Computed values

crystal  symmetry  case  experiment  functional  result
Zn$_{4}$N  Pm-3m  -  -  MS-PBEl  N(E) within ~0.2 eV of E$_{F}$ 0.323 states/eV per atom
AlFeRuCr  F-43m  -  -  PBEsol+SOC  N(E) within ~0.2 eV of E$_{F}$ 0.854 states/eV per atom; largest atomic spin magnetic moment 1.086 μ_B; magnitude of the largest atomic orbital magnetic moment 0.014 μ_B
AuTa$_{5}$  C2/m  -  -  HISS  N(E) within ~0.2 eV of E$_{F}$ 0.501 states/eV per atom
dicobalt boride  I4/mcm  at 7.5 GPa  Co2B (I4/mcm) at ambient pressure: volume 8.85 Å³/atom (diffraction)  MACE-MPA-0 (machine-learned potential)  volume 8 A^3/atom